Compound & Symmetry & System & Method & Remark & Result & measured \\
\hline
Al2 K1 Na1 Te4 & I422 & +3% uniaxial strain along [001], other dimensions held & PET-OMAD-S (machine-learned potential) & - & strain energy 5.465 meV atom⁻¹; σ$_{uniaxial}$ (tensile > 0) 1.937 GPa & - \\
Mg1 O1 & P4/mmm & - & rev-vdW-DF2 & - & volume 16.1 A^3/atom & Mg1 O1 (Fm-3m): volume 9.35 Å³/atom (300 K, diffraction) \\
H8 In1 Li3 N4 & I-4 & - & WC & - & calculated lowest direct bandgap 1.241 eV & - \\
Cd1 Hg4 Se1 Te4 & I-4 & - & SevenNet-l3i5 (machine-learned potential) & - & volume 35.6 A^3/atom & - \\
Al8 Cu4 Y1 & I4/mmm & +2% biaxial strain in the (100) plane & SevenNet-l3i5 (machine-learned potential) & - & volume 15.7 A^3/atom & - \\
CuPt-ordered Ga$_2$PAs & R3m & +0.5% uniaxial strain along [11-20] & GFN1-xTB (tight binding) & - & minimum optical phonon frequency ω$_{min}$ at the Γ point (imaginary modes negative) 58.73 cm⁻¹ & - \\
diamond (C) & - & +3.6% shear strain between [110] and [001] & DFT-PBEsol & - & strain energy 13.11 meV atom⁻¹; τ$_{shear}$ 20.75 GPa & - \\
Co4 Ni2 Ru1 & Cm & +1.6% biaxial strain in the (010) plane, other dimensions held & PET-OMat-S (machine-learned potential) & - & strain energy 7.753 meV atom⁻¹; average of the two in-plane principal stresses (tension taken as positive) 6.707 GPa & - \\
Au6 Cd1 Se6 Zr1 & R3 & +0.75% biaxial strain in the (0001) plane & DFT-PBEsol & - & strain along the (0001) plane normal -0.556 % & - \\
Cd1 Ga2 Se4 & Aem2 & - & PET-OMat-S (machine-learned potential) & - & energy relative to the I-4 ordering 17.02 meV atom⁻¹ & - \\
Ge2 La1 Ni2 & I4/mmm & +1% uniaxial strain along [001], other dimensions held & DFT-PBE & - & density of states within about 0.2 eV of the Fermi energy 0.803 states/eV per atom & - \\
Hf2 O6 Ti1 & C222 & - & optB88-vdW & - & formation energy -3.39 eV atom⁻¹ & - \\
Li4CaZnSn2 & R-3m & - & MACE-MPA-0 (machine-learned potential) & - & formation energy -0.37 eV atom⁻¹ & - \\
Ba2AuInCl8 & P4mm & at 0.5 GPa & PBE+D3(BJ) & - & cell parameter a 5.000 Å; lattice parameter c 13.56 Å; D$_{calc}$ 4.260 g cm⁻³; average nearest-neighbor distance 2.711 Å; shortest Ba nearest-neighbour distance 2.967 Å; distance from Ba to its farthest first-shell neighbor 3.553 Å & - \\
cubic PbTiO3 & Pm-3m & - & PBE0 & - & calculated lowest direct bandgap 3.468 eV & - \\
ZrSi2O6 & C222 & +1.2% biaxial strain in the (001) plane & HSE06@PBE & - & calculated lowest direct bandgap 7.005 eV & - \\
cubic CsGeI3 & Pm-3m & - & SCAN & - & volume 41.2 A^3/atom & CsGeI3 (R3m): volume 42.79 Å³/atom (293 K, diffraction) \\
Hf1 O6 Sn1 Sr2 & P4/mmm & at 2 GPa & DFT-PBEsol & - & cell parameter a 4.080 Å; lattice parameter c 8.099 Å; D$_{calc}$ 7.000 g cm⁻³; average nearest-neighbor distance 2.193 Å; shortest Hf nearest-neighbour distance 2.040 Å; distance from Hf to its farthest first-shell neighbor 2.044 Å & - \\
Fe8 Re1 W3 & P3m1 & - & DFT-PBE & doubtful & volume 12.1 A^3/atom & - \\
Co3 Mn2 Pt3 & P-4m2 & - & MACE-MPA-0 (machine-learned potential) & - & volume 13.5 A^3/atom & - \\
KYGa2Sb2 & Pmm2 & at 3 GPa & DFT-r2SCAN & - & density of states within about 0.2 eV of the Fermi energy 0.309 states/eV per atom & - \\
Hf1 Si2 Ti1 & R-3m & - & PET-OMAD-S (machine-learned potential) & - & formation energy -0.54 eV atom⁻¹ & - \\
Bi1 Mg14 Si1 & Amm2 & +1.5% biaxial strain in the (001) plane, other dimensions held & DFT-PBE & - & average nearest-neighbor distance 3.125 Å; shortest Mg nearest-neighbour distance 3.051 Å; distance from Mg to its farthest first-shell neighbor 3.407 Å & - \\
Ge1 Se4 Sn1 & - & sheet, on the lattice of ZrSnSe4 & revPBE & - & conduction band minimum below the vacuum level 5.52 eV & - \\